First-principles data

Calculations on HfSiSe in P4/nmm with DFT (r2SCAN) yield an intraband plasma frequency Ωp of 3.5 eV, a root-mean-square Fermi velocity of 0.76 ×10⁶ m/s, a logarithmic moment ωln of the Eliashberg function of 14 meV, a ħω̄_2 of 28 meV, a λ⟨ω²⟩ of 140 meV² and a median phonon energy weighted by α²F(ω)/ω of 20 meV. With hybrid DFT (HSE06), we obtain for AgNiScF6 in P-31c an ε_inf of 2.30, an optical refractive index of 1.52, a birefringence of 0.048, a sub-bandgap reflectance of 0.042 and an optical polarizability of 9.21 Å³ per formula unit. Calculations on GaAlAsP in R3m (at 300 K) with DFT (r2SCAN) yield an intragranular κ_lat along the a axis (grain size 100 nm) of 17 W/m·K, an intragranular κ_lat along the b axis (grain size 100 nm) of 17 W/m·K and a phonon thermal conductivity in the c direction inside one 100 nm grain of 15 W/m·K. Calculations on Ca10(PO4)6Te in P-3 (at T = 300 K) with DFT (r2SCAN) yield a cutoff frequency for 50% of the phonon heat transport in 100 nm grains of 73 cm-1 and a cutoff frequency for 90% of the phonon heat transport in 100 nm grains of 240 cm-1. With HSE06+SOC, we obtain for holes in scheelite-type SrMoO4 in I41/a a thermoelectric power at 900 K and a carrier density of 1e+18 cm⁻³ of 856 μV/K, a thermoelectric power at 900 K and a carrier density of 1e+19 cm⁻³ of 657 μV/K, a thermoelectric power at 900 K and a carrier density of 1e+20 cm⁻³ of 459 μV/K and a thermoelectric power at 900 K and a carrier density of 1e+21 cm⁻³ of 262 μV/K. Calculations on TlTbSe2 in R-3m with r2SCAN+SOC yield a ni(900 K) of 1.6e+16 cm^-3. With r2SCAN+SOC, we obtain for hole-type charge carriers in struvite-type KMgAsO4·6H2O (remark: The holes are so heavy that they may hop rather than move in bands, which the calculation assumes) a max. power factor/τ (T = 300 K) of 4.2 ×10¹⁰ W/(m K² s), a max. power factor/τ (T = 600 K) of 4.6 ×10¹⁰ W/(m K² s) and a max. power factor/τ (T = 900 K) of 4.2 ×10¹⁰ W/(m K² s). Calculations on Dy3CuSiS7 in P63 (at T = 600 K) with DFT (r2SCAN) yield an intragranular κ_lat along the a axis (grain size 100 nm) of 0.85 W/m·K, an intragranular κ_lat along the b axis (grain size 100 nm) of 0.85 W/m·K and a phonon thermal conductivity in the c direction inside one 100 nm grain of 1.1 W/m·K. Calculations on Lu2O3 in R-3c with DFT (r2SCAN) yield a V/N of 14 Å3/atom. Experiment gives Lu2O3 (I213) a volume of 14.02 Å³/atom (diffraction). Calculations on Na2SnF6 in P42/mnm with DFT (r2SCAN) yield a max. polar LO freq. of 605 cm-1. Calculations on hole-type charge carriers in sulvanite-type Cu3NbSe4 with HSE06+SOC yield a thermoelectric power at 900 K and a carrier density of 1e+18 cm⁻³ of 708 μV/K, a thermoelectric power at 900 K and a carrier density of 1e+19 cm⁻³ of 510 μV/K, a thermoelectric power at 900 K and a carrier density of 1e+20 cm⁻³ of 316 μV/K and a thermoelectric power at 900 K and a carrier density of 1e+21 cm⁻³ of 142 μV/K. Calculations on Sr2CuGaO3S in P4/nmm (at T = 300 K) with DFT (r2SCAN) yield a lattice heat conductivity of 2.8 W/m·K, an isotopically pure κph of 2.8 W/m·K, a polycrystalline lattice thermal conductivity (100 nm grain size) of 2.3 W/m·K, a lattice thermal diffusivity of 1.1 mm²/s, an isochoric heat capacity per unit volume of 2.45 MJ/(m³ K) and an anharmonic linewidth/frequency (heat-capacity-weighted, %) of 5.1. With DFT (r2SCAN), we obtain for MgCu4Sn in F-43m a mean onsite force constant of the magnesium atoms of 66 N/m, a mean onsite force constant of the copper atoms of 107 N/m and a mean onsite force constant of the tin atoms of 90 N/m. Calculations on SrAg2O4 in I41/a with DFT (r2SCAN) yield an Ag root mean square displacement (1D RMSD) at 0 K of 0.033 Å, a Sr root mean square displacement (1D RMSD) at 0 K of 0.040 Å and an O root mean square displacement (1D RMSD) at 0 K of 0.056 Å. Calculations on SrMnO3 in Pm-3m with r2SCAN+U and HSE06 yield a band center of the strongest IR absorption of 191 cm-1, an IIR of the strongest band of 6784 km/mol, a sum of IR intensities of 12494 km/mol and a max. polar LO freq. of 795 cm-1. With DFT (r2SCAN), we obtain for VP4 in C2/c (at T = 600 K) a lattice thermal conductivity along the a axis of 16 W/m·K, a b-direction phonon thermal conductivity kph of 8.1 W/m·K and a lattice thermal conductivity along [001] of 10 W/m·K.